Simulation summary

Compound & Space group & Case & Method & Calculated band-gap energy [eV] & expt. \\
\hline
Sn$_4$Ni$_3$ & C2/m, monoclinic & (110) surface, 7.7 Å film & r2SCAN & 0.00 & bulk Sn4Ni3 (C2/m): band gap = 0 eV (metallic, no gap) \\
Sn$_2$RbKO$_3$ & R$\bar{3}$m, rhombohedral & - & r2SCAN & 1.39 & - \\
Ga$_2$ScYO$_6$ & R3, rhombohedral & - & revPBE & 3.26 & - \\
zinc-blende SiGe & F-43m & - & PW91 & 0.62 & Si0.5Ge0.5 (alloy, amorphous): optical gap = 1.43 eV (film, hydrogenated a-Si,Ge:H, about 50 at.% Ge, magnetron sputtered, Tauc plot) \\
orthorhombic BaCl2 & Pnma & (001) surface, 9.4 Å film & PBE0@PBE & 7.26 & - \\
VTiO$_4$ & Cmmm, orthorhombic & (100) surface, 9.8 Å film & PBE & 0.00 & - \\
Y2HfGeO7 & Cm & - & TPSS & 4.66 & - \\
TiMoSi2 & P21/m & (100) surface, 9.7 Å film & PBEsol & 0.00 & - \\
MnP-type palladium monosilicide & Pnma, orthorhombic & (001) surface, 12.1 Å film & LDA & 0.00 & bulk PdSi (B31, Pnma): band gap = 0 eV (a metal, no gap) \\
silicon-I & - & (001) surface, 5.4 Å film, hydrogen-capped & HSE06@PBE & 2.73 & bulk Si (diamond cubic, Fd-3m): band gap = 1.1 eV \\
CsRb5O6 & Imm2 & - & HSE06@PBE & 3.51 & - \\
bismuth(III) selenide & - & ultrathin sheet & HSE06+D3(BJ) & 1.49 & - \\